Calculated properties

compound, space group, case, functional, remark, net moment [μB/atom], experimental value
orthorhombic CuSiSO2, "Pmc2_1, orthorhombic", at 1 GPa, rMS-RPBEl, "doubtful: the k-mesh, or the interpolation on it, may be too coarse", 0.08, -
trigonal BaCe2Se3, "P-3m1, trigonal", -, PBEsol, -, 0.33, -
orthorhombic IrPdO4, "Cmmm, orthorhombic", -, M06-SX, -, 0.18, -
stannite-type CuMn2InSe4, I-42m, -, PBEsol+SOC, -, 0.00, -
cubic Sr2ScRuO6, "Fm-3m, cubic", using the Ba2ScRuO6 cell parameters, LDA, -, 0.17, -
trigonal PbRuTeO6, "P312, trigonal", at 2.5 GPa, LAK, -, 0.22, -
trigonal W2CrSi2C5, "P3m1, trigonal", -, HSE12, -, 0.27, -
cubic VPt3, "Pm-3m, cubic", -, rev-vdW-DF2, -, 0.32, "saturation moment per atom 0.025 μB (4.2 K, high-field magnetization to 150 kOe)"